Calculated properties

* orthorhombic CdBe$_{3}$Te$_{4}$ (space group Pmm2): PET-OMat-S (machine-learned potential) E$_{form}$ -0.36 eV/atom
* rhombohedral Zn$_{6}$HgS$_{6}$Se (space group R3m): r2SCAN+rVV10 V/N 20.6 Å3/atom
* Ir2InSn (space group P4/mmm): HSE06 hybrid DFT bulk modulus B$_{0}$ 205 GPa
* ZrTi2Ni3Si3 (space group P3m1), +3% biaxial strain in the (0001) plane: r2SCAN meta-GGA frequency of the lowest Γ-point optical mode (negative values denote imaginary frequencies) 115.1 1/cm
* Hf2TaNbC4 (space group Pmm2): MACE-MPA-0 (machine-learned potential) (remark: without LO-TO splitting) maximum zone-center phonon frequency (no LO-TO splitting) 656 1/cm
* orthorhombic LiSb$_{3}$O$_{4}$I$_{2}$ (space group Amm2): DFT (PBEsol) shear modulus (VRH average) 28.95 GPa, E$_{Hill}$ 71.85 GPa, ν$_{VRH}$ 0.241, longitudinal sound velocity v$_{l}$ (polycrystalline) 3.736 km s⁻¹, transverse elastic wave velocity in the polycrystal 2.183 km s⁻¹
* tetragonal Sc$_{2}$RuPd (space group P4/mmm): HSE06 hybrid DFT (remark: doubtful) average band velocity magnitude at E$_{F}$ 7.027 10⁵ m/s
* hexagonal ScHfN (space group P$\bar{6}$m2): DFT (PBEsol) DOS near E$_{F}$ (about ±0.2 eV) 0.373 states/eV per atom
* hexagonal HfAl$_{2}$ (space group P6/mmm): BLYP E$_{form}$ -0.34 eV/atom
* triclinic Be$_{2}$Zn$_{4}$Se$_{4}$STe (space group P1): r2SCAN meta-GGA (remark: without LO-TO splitting) maximum zone-center phonon frequency (no LO-TO splitting) 469 1/cm
* SiCl2 (space group Pnma): HSE06+D3 V/N 29.4 Å3/atom; vs measured: SiCl2 (C2/c): volume 30.35 Å³/atom (293 K, diffraction)
* hexagonal Nb$_{2}$ZnC (space group P6$_{3}$/mmc): r2SCAN meta-GGA (remark: without LO-TO splitting) maximum zone-center phonon frequency (no LO-TO splitting) 648 1/cm
* tetragonal SrCaCd (space group P4/nmm): DFT (PBEsol) DOS near E$_{F}$ (about ±0.2 eV) 1.102 states/eV per atom
* Ca2CdIBr5 (space group Cm), +2.4% uniaxial strain along [010], other dimensions held: PET-OMAD-S+D3(BJ) (machine-learned potential) strain energy E$_{s}$ 2.350 meV/atom, uniaxial tensile stress (negative in compression) 1.026 GPa
* monoclinic SiO$_{2}$ (space group C2), ε_[100] = +0.75%, uniaxial: CHGNet 0.3.0 (machine-learned potential) strain energy E$_{s}$ 0.165 meV/atom, uniaxial tensile stress (negative in compression) 0.408 GPa
* triclinic Zn$_{4}$Si$_{3}$GeN$_{8}$ (space group P1), at 1.5 GPa: EV93 calculated VBM–CBM gap 3.43 eV
* LaZrAs (space group P4/nmm): DFT (PBEsol) (ρλ)_ab 22.61 10⁻¹⁶ Ω m², (ρλ)_c 38.74 10⁻¹⁶ Ω m², ν$_{VRH}$ 0.346, longitudinal sound velocity v$_{l}$ (polycrystalline) 4.161 km s⁻¹, transverse elastic wave velocity in the polycrystal 2.018 km s⁻¹, Debye temperature Θ$_{D}$ from the average sound velocity 234.3 K
* rhombohedral WS$_{2}$, ε_[1$\bar{1}$00] = +1.2%, uniaxial: rev-vdW-DF2 (remark: without LO-TO splitting) maximum zone-center phonon frequency (no LO-TO splitting) 423 1/cm; vs measured: unstrained WS2 (P63/mmc): highest zone-centre phonon 438.3 cm⁻¹ (powder, 300 K, infrared reflectance)
* tetragonal Nb$_{2}$TaMo$_{3}$ (space group P4mm): DFT (PBEsol) (ρλ)_ab 6.900 10⁻¹⁶ Ω m², (ρλ)_c 9.997 10⁻¹⁶ Ω m², ν$_{VRH}$ 0.329, longitudinal sound velocity v$_{l}$ (polycrystalline) 5.659 km s⁻¹, transverse elastic wave velocity in the polycrystal 2.860 km s⁻¹, Debye temperature Θ$_{D}$ from the average sound velocity 376.3 K
* Au3Ag (space group Pmm2): MS-PBEl DOS near E$_{F}$ (about ±0.2 eV) 0.305 states/eV per atom, average band velocity magnitude at E$_{F}$ 11.29 10⁵ m/s
* monoclinic Ga$_{2}$Al$_{2}$P$_{3}$Sb (space group C2), at 1.5 GPa: DD-RSH-CAM calculated direct band gap 1.754 eV
* orthorhombic MgLaMn$_{2}$Al (space group F222): PBEsol+DMFT largest paramagnetic-state d-shell local moment at long times 1.648 Bohr magnetons, largest instantaneous d-shell magnetic moment 2.505 Bohr magnetons, quasiparticle mass enhancement 2.933
* V2Co3 (space group I4/mmm), at 8 GPa: r2SCAN+rVV10 DOS near E$_{F}$ (about ±0.2 eV) 0.783 states/eV per atom, spin polarization P close to the Fermi level -11.74 %, largest atomic spin magnetic moment 1.592 Bohr magnetons
* Y2In3Al3 (space group Pmmm): LDA (VWN) DOS near E$_{F}$ (about ±0.2 eV) 0.445 states/eV per atom
* orthorhombic HfZr$_{2}$Co$_{3}$Zn$_{3}$In$_{3}$ (space group Imm2), +1.5% (001) biaxial strain: PET-MAD-S 1.6 (machine-learned potential) V/N 16.3 Å3/atom
* monoclinic MnFePt$_{4}$Ni$_{4}$ (space group P2/m): DFT (PBEsol) (remark: not the ground state) bulk modulus B$_{0}$ 220 GPa
* Cd2SO (space group Pmc21): vdW-DF3-opt2 (remark: doubtful: it includes the strain energy of another functional's geometry) E$_{mix}$ (ref. CdS and CdO, both P63mc) 28.87 meV/atom
* Pd6InSb (space group P-6m2): r2SCAN meta-GGA E$_{form}$ -0.44 eV/atom
* trigonal PtCu$_{2}$Al$_{2}$ (space group P3m1): DFT-LDA V/N 14.2 Å3/atom
* cubic CrMn$_{2}$Ni (space group Fm$\bar{3}$m), +2.4% (001) biaxial strain: r2SCAN meta-GGA DOS near E$_{F}$ (about ±0.2 eV) 0.452 states/eV per atom, average band velocity magnitude at E$_{F}$ 2.047 10⁵ m/s, spin polarization P close to the Fermi level 77.13 %, largest atomic spin magnetic moment 3.907 Bohr magnetons, strain energy E$_{s}$ 0.001 meV/atom, direction-averaged in-plane stress σ$_{ip}$ (positive for tension) 0.029 GPa
* TiLi2I6 (space group #148), on the lattice of Li2HfI6: PET-OMAD-S+D3(BJ) (machine-learned potential) frequency of the lowest Γ-point optical mode (negative values denote imaginary frequencies) 47.69 1/cm
* orthorhombic InGa$_{3}$SbAs$_{3}$ (space group Amm2), at 2 GPa: r2SCAN meta-GGA unit cell dimension a 4.121 angstrom, b lattice parameter 8.260 angstrom, cell length c 11.69 angstrom, calculated density 5.596 g cm⁻³, nearest-neighbor distance averaged over all atoms 2.472 angstrom, shortest Ga–neighbor distance in the first coordination shell 2.427 angstrom